Compound  Symmetry  Functional  Result  measured
BeZn2CdTe4  Pmc21  G0W0 with spin-orbit coupling  calculated band gap 2.6 eV  -
actinium phosphide  R-3m  r2SCAN meta-GGA  volume 32 Å³ per atom  -
NiAs-type manganese bismuth  -  r2SCAN meta-GGA  volume 24 Å³ per atom  volume 24.50 Å³/atom (diffraction)
AlGa2N3  Imm2  a fit to the RPA's screening (on r2SCAN's bands)  inverse range of the screening 1.41 Å⁻¹  -
La8CoNi3  Pm  r2SCAN+rVV10  formation energy -0.2 eV per atom  -
WTi6Sc2N9  R3m  r2SCAN meta-GGA  formation energy -1.8 eV per atom  -
Sn5Se8  R-3m  r2SCAN+rVV10  density 5.74 g/cm³; energy above competing phases 47 meV/atom; cohesive energy 3.40 eV/atom; states at Fermi level 0.32 per eV per atom  -
SnAu2MgO4  C2/c  r2SCAN meta-GGA  magnetic moment 0.0 μB per atom  -